CuAu-ordered Ga2PAs (P-4m2), -2% biaxial strain in the (001) plane by r2SCAN+rVV10 → mean atomic volume 20.8 Å^3/atom
Ta-Co compound Ta3Co5 (Cmmm, #65), -1.2% axial strain in the [010] direction by EAM (force field) (remark: doubtful: it relaxed to a cell whose proportions differ from the given one's by over 8%) → mean atomic volume 13.0 Å^3/atom
Mg-Y-Cu compound MgYCu2 (P63/mmc, #194) by SevenNet-0 (machine-learned potential) → lowest ω_opt(Γ) (< 0 if imaginary) 72.19 cm^-1
C12H12Br2Cl2AgN2 (P-1) by DFT-LDA → average DOS within approximately ±0.4 eV of the Fermi level 0.091 states/eV per atom
ordered Nb2W2.5Mo0.5 (P4/mmm, #123) by WC → average DOS within approximately ±0.2 eV of the Fermi level 0.501 states/eV per atom
VSn2TaTe7Se (Pm, #6), at 2 GPa by r2SCAN+D3(BJ) → mean atomic volume 27.2 Å^3/atom
Hg2SeTe (P-4m2), P-4m2 order with 33% unlike pairs by sX-LDA → theoretical E_g 0.00 eV
Fe-Pt-Cu compound FePt6Cu (P4/mmm, #123) by HSE06 hybrid DFT → average DOS within approximately ±0.2 eV of the Fermi level 0.504 states/eV per atom, near-E_F spin polarization 4.70 %, maximum site-projected spin moment 3.794 μ_B
aluminum lutetium scandium oxide Al3LuSc2O9 (P3m1, #156) by MACE-MPA-0 (machine-learned potential) → E_f -3.18 eV atom⁻¹
C2H4FNO (P-1, #2) by rev-vdW-DF2 → mean atomic volume 8.8 Å^3/atom [observed: volume = 9.67 Å³/atom (diffraction)]
V2Se3SH2 (R3m, #160) by rev-vdW-DF2 → CBM effective mass 0.87 m_0
rubidium lithium zirconium sulfide Rb2Li2ZrS4 (C2, #5) by r2SCANh → theoretical E_g 1.39 eV
Fe3CoPd4 (P4/mmm) by N12 → average DOS within approximately ±0.2 eV of the Fermi level 0.853 states/eV per atom, near-E_F spin polarization -71.66 %, maximum site-projected spin moment 2.798 μ_B
CH3GeNO (Pnma, #62), at 2 GPa by r2SCAN+D3(BJ) → hole conductivity effective mass (directional harmonic mean) 2.286 m_0
yttrium carbide Y4C3 (I-43d, #220), at 1.5 GPa by evGW@r2SCAN → theoretical E_g 0.87 eV
perfluoronaphthalene (C10F8), at 0.5 GPa by DSH → theoretical E_g 5.86 eV
FeNi7B4 (Cmm2) by r2SCAN meta-GGA → cell parameter a 4.197 Å, lattice parameter b 7.058 Å, unit-cell edge length c 6.985 Å, density 8.184 g/cm^3, mean nearest-neighbor separation 2.115 Å
Ag2ZnSnSe2Te2 (C2, #5) by HSE12 → theoretical minimum direct energy gap 0.810 eV
U-V compound UV2 (P6/mmm, #191) by HISS → theoretical E_g 0.00 eV
W-Nb-Al compound WNb5Al2 (P-4m2, #115), in the WMo5Al2 lattice by r2SCAN meta-GGA → average DOS within approximately ±0.2 eV of the Fermi level 1.117 states/eV per atom
CaGaP2O8 (C2/m, #12), in the BaGaP2O8 lattice by r2SCAN meta-GGA → mean nearest-neighbor separation 1.647 Å, average Ca-site bond length (10 nearest neighbors) 2.842 Å
AgFe2SbTe4 (Fmm2, #42) by DFT (PBEsol) (remark: not the ground state) → mean atomic volume 29.0 Å^3/atom
niobium molybdenum nitride NbMo5N3 (P3m1, #156) by DFT (PBEsol) → mean atomic volume 12.0 Å^3/atom
barium strontium lutetium oxide Ba2SrLu4O9 (R32, #155), at 5 GPa by PET-OMat-S (machine-learned potential) → mean atomic volume 15.4 Å^3/atom
erbium iridium silicide ErIrSi3 (I4mm, #107) by r2SCAN meta-GGA → total magnetic moment per atom 0.52 Bohr magnetons per atom
zinc indium tin oxide ZnIn2SnO6 (R3, #146) by HSE06+BSE → median optical transition energy 7.787 eV
NiSi2P3 (Cm, #8), atomic ordering with Cm symmetry by r2SCAN+rVV10 (remark: doubtful: it includes the strain energy of another functional's geometry) → E_f -0.27 eV atom⁻¹
La2Co2PbGe3Si2 (C2, #5) by DFT (PBEsol) → theoretical E_g 0.00 eV
ordered AgGaSe1.75Te0.25 (P3m1, #156), in the In4Ga4Se7Te lattice by rev-vdW-DF2 → mean nearest-neighbor separation 2.543 Å, average Ag-site bond length (4 nearest neighbors) 2.545 Å
ZrCo2In (Fm-3m) by DFT (PBEsol) → density 9.088 g/cm^3, mean nearest-neighbor separation 2.679 Å, cell parameter a 6.186 Å, average In-site bond length (8 nearest neighbors) 2.679 Å
erbium thallium sulfide ErTlS2 (R-3m, #166) by DFT (PBEsol) → average DOS within approximately ±0.2 eV of the Fermi level 1.544 states/eV per atom, Fermi velocity averaged over the Fermi surface 0.657 10⁵ m/s, near-E_F spin polarization -93.81 %, maximum site-projected spin moment 2.697 μ_B
lead germanide PbGe3 (P3m1, #156) by PET-OMAD-S (machine-learned potential) → single-crystal elastic constant C11 77.62 GPa, single-crystal elastic constant C12 31.32 GPa, single-crystal elastic constant C13 37.16 GPa, single-crystal elastic constant C33 83.17 GPa, single-crystal elastic constant C44 -4.55 GPa